## Al₂SeS [P-6m2, No. 187]
PET-MAD-S 1.6+D3(BJ) (machine-learned potential) results
remark: without LO-TO splitting
highest zone-center phonon frequency: 459 cm⁻¹

## TiVO3 [R3c], on the lattice of CrVO3
DFT (PBEsol) results
calculated band gap: 0.00 eV

## In6AlN7 [C2/m]
r2SCAN+rVV10 results
volume: 12.0 Å³ per atom

## Cd₂SeTe [C222, No. 21], P-4m2 order
DFT (r2SCAN) results
lattice constant a: 6.359 Å
lattice constant b: 19.07 Å
lattice constant c: 6.329 Å
density: 5.599 g/cm³
mean distance to the nearest neighbour: 2.719 Å

## Sn₂Ag₃Li₃ [Pmm2, No. 25], +2% biaxial strain in the (001) plane, other dimensions held
DFT (r2SCAN) results
density of states within about 0.2 eV of the Fermi level: 0.258 states/eV per atom
energy relative to the unstrained cell: 5.475 meV/atom
mean in-plane stress, positive in tension: 2.321 GPa

## AlB₅Sb₆ [Amm2, No. 38]
vdW-DF results
remark: doubtful: it relaxed to a cell whose proportions differ from the given one's by over 8%
volume: 27.4 Å³ per atom

## SnSrTe₃ [P6₃/mmc, No. 194]
DFT (PBEsol) results
volume: 32.8 Å³ per atom

## WCrO6 [Amm2]
rev-vdW-DF2 results
mean electron effective mass: 0.54 electron masses

## SnS₂ (stannic sulfide), nanosheet, +0.75% biaxial strain in its plane
HSE06@PBE results
calculated smallest direct gap: 2.604 eV

## BiInCu₆ [Pmm2, No. 25]
PBE+D3 results
calculated band gap: 0.00 eV

## Mo2SSe3, sheet, -0.75% biaxial strain in its plane
DFT (PBE) results
mean electron effective mass: 0.55 electron masses

## TiCrCN [R3m]
DFT (PBE) results
remark: not the ground state; doubtful: it includes the strain energy of another functional's geometry
formation energy: -0.71 eV per atom

## BaSrTi₂O₆ (BST 50/50) [Fm-3m, No. 225], +0.75% uniaxial strain along [111]
DFT (PBEsol) results
remark: doubtful
hole mass (harmonic mean over directions): 1.131 m_e

## SnNaSb [P6₃mc, No. 186]
DFT (PBEsol) results
volume: 31.0 Å³ per atom

## bismuthinite (bismuth sulphide), +1.2% biaxial strain in the (001) plane
r2SCAN+D3(BJ) results
volume: 25.4 Å³ per atom
lab value: unstrained Bi2S3 (Pnma): volume = 24.91 Å³/atom (diffraction)

## MnCdTe₂ [Cm, No. 8], +3% uniaxial strain along [100], other dimensions held
DFT (PBEsol) results
net magnetic moment: 0.00 μB per atom